With MACE-MPA-0 (machine-learned potential), we obtain for Sn<sub>4</sub>CdZn<sub>3</sub>Ba<sub>4</sub> (space group Imm2) a compression modulus of 32 GPa.
With r2SCAN+rVV10, we obtain for r-BN (pressurized to 4.5 GPa) a V/N of 8.1 Å3/atom. Experiment gives BN (F-43m) at ambient pressure a volume of 5.91 Å³/atom (diffraction).
With r2SCAN, we obtain for Ni<sub>2</sub>PtMo (space group I-4m2) an in-plane ρ<sub>0</sub> × λ (⊥ c) of 7.824 10⁻¹⁶ Ω m² and a c-axis resistivity–mean free path product of 22.57 10⁻¹⁶ Ω m².
With r2SCAN, we obtain for AgSbSe (space group C2/m) an electronic DOS in a window of about ±0.2 eV centered on the Fermi energy of 0.142 states/eV per atom.